Al₂O₃ (aluminum oxide) (R3m), (112̄0) slab, d_slab = 9.0 Å / MACE-MPA-0 (machine-learned potential) / surface energy: 1.38 J/m2; vs expt.: Al2O3 (phase not stated): mean surface energy = 0.905 J/m² (face)
HfSnSi₂O₈ (I4̄) / r2SCAN+rVV10 / calculated band gap: 3.76 eV
TaNiSi₂ (tantalum nickel silicide) (Pmn2₁), (100) slab, d_slab = 8.2 Å / PBEsol (remark: doubtful: it includes the strain energy of another functional's geometry) / surface energy: 1.53 J/m2
Hf₂ZrSnO₈ (hafnium zirconium tin oxide) (Pmmm), neutral missing O atom (next to 2 Hf and 1 Zr), 24-site supercell / vdW-DF (remark: doubtful) / net spin moment of the cell: 0.220 μB / largest spin moment on one atom: 0.060 μB
sphalerite-type CdTe(110) surface, d_slab = 6.9 Å / PBEsol / surface energy: 0.29 J/m2
GeSiN₂O (Cc), neutral Si-on-Ge antisite, 30-site supercell / HSE06@PBE / calculated widest gap near the Fermi level: 5.638 eV / calculated gap between filled and empty levels: 5.638 eV
BiVO₄ (bismuth vanadium oxide) (P4/nbm) / PBEsol / energy of formation: -1.96 eV/atom
fcc In(110) surface, d_slab = 10.1 Å / PBE / work function: 3.79 eV; vs expt.: In (I4/mmm): work function = 4.12 eV
ordered GaAs₀.₂₅P₀.₇₅ (P4̄3m) / LDA / calculated band gap: 1.15 eV; vs expt.: GaAs0.25P0.75 (alloy, F-43m): band gap = 2.12 eV (300 K, indirect, single-crystal epitaxial film, optical measurement)
TiGeSi (C2/c), (001) surface, 4.3 Å film / PBEsol / density of states within about 0.2 eV of the Fermi level: 0.772 states/eV per atom
Si₂CO₆ (C2) / LDA / lattice constant a: 7.473 Å / lattice constant b: 4.802 Å / lattice constant c: 5.044 Å / β of the conventional cell: 91.25 °
ZnCr₂O₄ (zinc chromium oxide) (I4₁/amd), substitutional In on the Zn site, 1/4 substitution / PBEsol (remark: doubtful) / net spin moment of the cell: 0.002 μB / largest spin moment on one atom: 2.755 μB
InSbTe3 (R3m), sheet, 1 layer / optB88-vdW (remark: doubtful: it includes the strain energy of another functional's geometry) / energy of formation: -0.11 eV/atom
Pt₂Bi₃Sb (platinum bismuth antimonide) (R3̄), (0001) slab, d_slab = 11.9 Å / r2SCAN / density of states within about 0.2 eV of the Fermi level: 0.565 states/eV per atom
4H-SiC, substitutional Al on the Si site (site 1 of 2), 1/16 substitution / PBE (remark: doubtful: it includes the strain energy of another functional's geometry) / substitution energy: 1.64 eV
ZrSnSe₂Te₂ (P2/m) / LDA / density of states within about 0.2 eV of the Fermi level: 0.401 states/eV per atom
Ga₂AlPSb₂ (P3m1) / PBE / density of states within about 0.4 eV of the Fermi level: 0.046 states/eV per atom
Ge3Si5 (Cmm2) / WC / calculated widest gap near the Fermi level: 0.344 eV / calculated gap between filled and empty levels: 0.344 eV
CdZnO2 (P-4m2), neutral Zn vacancy, 32-atom cell / HSE06 (remark: doubtful) / net spin moment of the cell: 2 μB
GaBi intermetallic (P4/nmm), (100) slab, d_slab = 7.0 Å / PBE / work function: 4.25 eV
TiPdSi₂ (titanium palladium silicide) (P2₁/m) / PBEsol / lattice constant a: 4.879 Å / lattice constant b: 3.518 Å / lattice constant c: 6.881 Å / density: 5.929 g/cm³ / mean distance to the nearest neighbour: 2.423 Å / β of the conventional cell: 93.49 °
YSc₂N₃ (yttrium scandium nitride) (I4/mmm), (110) slab, d_slab = 9.3 Å / AM05 / density of states within about 0.2 eV of the Fermi level: 0.017 states/eV per atom
Pd₃Ni₄Ge₄Si (Fmm2), substitutional In on the Pd site (site 1 of 2), 1/6 substitution / MACE-MPA-0 (machine-learned potential) / substitution energy: 1.25 eV
BiSb₃Se₂Te₄ (Cm) / PBE+D3(BJ) / calculated gap between filled and empty levels: 0.168 eV
ordered Ba₀.₅Sr₀.₅TiO₃ (I4mm) / PBE / calculated band gap: 1.81 eV; vs expt.: Ba0.5Sr0.5TiO3 (alloy, Pm-3m): optical gap = 3.05 eV (film, spin-coated at 5500 rpm on Si(100), annealed 850 C, reflectance Tauc plot)
SnGe3SSe3 (R3m), neutral Sn vacancy, 32-atom cell / PBE / calculated widest gap near the Fermi level: 0.374 eV / calculated gap between filled and empty levels: 0.000 eV
ordered PbHf₀.₅Zr₀.₅O₃ (P4/mmm) / MACE-MPA-0 (machine-learned potential) / volume: 14.6 Å³/atom
CoCu₂ intermetallic (I4/mmm), (001) slab, d_slab = 11.0 Å / PBEsol / net moment: 0.53 μB/atom
PtGeSb₂Te₅ (P3m1), substitutional Sn on the Sb site (site 1 of 2), dopant: Sn, 25% / rev-vdW-DF2 / lattice constant a: 4.178 Å / lattice constant c: 16.84 Å / mean distance from the doped site to its 6 nearest neighbours: 3.133 Å / change in volume per atom: 0.532 %
IrSbTe (Pca21), (100) surface, 6.4 Å film / HSE06@PBE / electron affinity: 4.38 eV
MnFeCo₃Ni₃ intermetallic (R3̄m) / PBEsol / density of states within about 0.4 eV of the Fermi level: 1.108 states/eV per atom / spin polarisation near the Fermi level: -24.72 % / largest spin moment on one atom: 2.786 μB
w-BN (P6₃mc), substitutional Si on the B site, 1/18 substitution / PBEsol / lattice constant a: 2.564 Å / lattice constant c: 4.259 Å / mean distance from the doped site to its 4 nearest neighbours: 1.709 Å / change in volume per atom: 3.048 %